{"formula": "Zr2TaVN4", "sg": "P3m1", "xc": "LDA", "computed band-gap energy [eV]": 0.00}
{"formula": "Ti4BN3", "sg": "Pm-3m", "case": "on the lattice of Zr4BN3", "xc": "PBEsol", "computed band-gap energy [eV]": 0.00}
{"formula": "NaBe4P3", "sg": "R-3m", "xc": "r2SCANh", "computed band-gap energy [eV]": 1.58}
{"formula": "Nb6Cr", "sg": "C2/m", "case": "+1% uniaxial strain along [100]", "xc": "HSE12s", "computed band-gap energy [eV]": 0.00}
{"formula": "Sr2BiSbO6", "sg": "R-3", "case": "at 2 GPa", "xc": "HSE06", "computed band-gap energy [eV]": 3.39}
{"formula": "KLiSnS2", "sg": "C2/m", "xc": "HSE06", "computed band-gap energy [eV]": 2.34}
{"formula": "V2Pt3", "sg": "I4/mmm", "xc": "PBEsol", "computed band-gap energy [eV]": 0.00}
{"formula": "RbLiTe", "sg": "P4/nmm", "xc": "mBEEF", "computed band-gap energy [eV]": 3.21}
{"formula": "La2Al3Ge", "sg": "Pmm2", "xc": "HSE06", "computed band-gap energy [eV]": 0.00}
{"formula": "NbTi2SiC4", "sg": "P3m1", "xc": "HISS", "computed band-gap energy [eV]": 0.00}
{"formula": "MoAl", "sg": "Pmma", "case": "on the lattice of MoPt", "xc": "r2SCAN", "computed band-gap energy [eV]": 0.00}
{"formula": "Cd3Zn3S2Te4", "sg": "Cm", "case": "+1.5% biaxial strain in the (001) plane, other dimensions held", "xc": "LDA", "computed band-gap energy [eV]": 0.00}
{"formula": "Ga2Al2B3P7", "sg": "I-4m2", "case": "on the lattice of Ga2Al2B3As7", "xc": "HSE06", "computed band-gap energy [eV]": 1.74}
{"formula": "BaAl2O4", "sg": "C2", "xc": "HSE06", "computed band-gap energy [eV]": 5.62, "measured": "BaAl2O4 (P63): band gap = 5.8 eV (approximate)"}
{"formula": "Sr2MgI6", "sg": "C2/m", "xc": "DSH", "computed band-gap energy [eV]": 5.31}
{"formula": "tetragonal GeP", "xc": "HISS", "computed band-gap energy [eV]": 0.00, "measured": "GeP (C2/m): band gap = 0.9 eV"}